Task: estimate the HSE result for HfY2Mg3 (P4/mmm, No. 123) (remark: doubtful: it includes the strain energy of another functional's geometry).
Answer: ΔEf 0.00 eV atom⁻¹

Task: estimate the PET-OMAD-S (machine-learned potential) result for In2GaAlN4 (P3m1).
Answer: ΔEf -0.44 eV atom⁻¹

Q: What does r²SCAN give for VZr3N2 (Amm2, No. 38)?
A: The ΔEf is -1.22 eV atom⁻¹.

Task: estimate the r²SCAN result for CaInSnH (P3m1).
Answer: ΔEf -0.36 eV atom⁻¹

Task: estimate the LAK result for Al3InN3Sb (P3m1, No. 156) (remark: doubtful: it includes the strain energy of another functional's geometry).
Answer: ΔEf -1.01 eV atom⁻¹

Task: estimate the r²SCAN result for MgCaSr2O4 (Cmmm, No. 65).
Answer: ΔEf -2.82 eV atom⁻¹

Q: What does r²SCAN give for PtLaSiN (P4/nmm, No. 129)?
A: The ΔEf is -1.37 eV atom⁻¹.

Q: What does r2SCAN+D3(BJ)-ATM give for zinc(II) oxide (I4/m, No. 87) (remark: doubtful: it includes the strain energy of another functional's geometry)?
A: The ΔEf is -1.51 eV atom⁻¹.
In the lab, ZnO (P63mc) shows a formation enthalpy of -83.17 kcal/mol (powder, 298 K, inactive, BET 0.5 m2/g).

Q: What does r2SCAN+D4 give for InAgCu3 (Cm, No. 8)?
A: The ΔEf is 0.06 eV atom⁻¹.

Q: What does MACE-MPA-0 (machine-learned potential) give for BAl4Sb5 (I-4, No. 82)?
A: The ΔEf is 0.00 eV atom⁻¹.

Q: What does PET-OMat-S+D3(BJ) (machine-learned potential) give for iron trigallide (P4_2/mnm, No. 136)?
A: The ΔEf is -0.25 eV atom⁻¹.
Experimentally, it has a formation enthalpy of -99.2 kJ/mol (powder, 298 K, direct synthesis calorimetry).

Task: estimate the SG4 result for ZnTi4C2S (P-6m2, No. 187).
Answer: ΔEf -0.97 eV atom⁻¹

Q: What does vdW-DF-cx give for MgPb3S4 (P3m1)?
A: The ΔEf is -0.74 eV atom⁻¹.

Q: What does DFT-LDA give for NbV2Sb (Ama2, No. 40) (remark: doubtful: it includes the strain energy of another functional's geometry)?
A: The ΔEf is -0.19 eV atom⁻¹.

Task: estimate the GGA-PBEsol result for Zn2SeTe (R3m, No. 160).
Answer: ΔEf -0.51 eV atom⁻¹

Task: estimate the vdW-DF-cx result for Zn3Be2Se4Te (R3m, No. 160) (remark: doubtful: it includes the strain energy of another functional's geometry).
Answer: ΔEf -0.61 eV atom⁻¹

Task: estimate the rVV10 result for bismuth selenochloride (P3m1, No. 156).
Answer: ΔEf -0.76 eV atom⁻¹

Q: What does DFT-LDA give for SnInNaF6 (P312, No. 149)?
A: The ΔEf is -2.59 eV atom⁻¹.

Q: What does PET-OMat-S (machine-learned potential) give for Ti4ZrHfSc2Sb4 (Amm2, No. 38)?
A: The ΔEf is -0.63 eV atom⁻¹.

Task: estimate the GGA-PBEsol result for Rh2Nb (Cmcm, No. 63).
Answer: ΔEf -0.43 eV atom⁻¹

Task: estimate the GGA-PBEsol result for PtRh2LuB (P4/mmm, No. 123).
Answer: ΔEf -0.86 eV atom⁻¹

Q: What does HSE give for PdFrH (Cmcm, No. 63)?
A: The ΔEf is -0.34 eV atom⁻¹.

Q: What does HSE give for PbFCl-type SrFI (remark: doubtful: it includes the strain energy of another functional's geometry)?
A: The ΔEf is -3.06 eV atom⁻¹.

Task: estimate the GGA-PBEsol result for Cs2Li2TiTe4 (C222).
Answer: ΔEf -0.99 eV atom⁻¹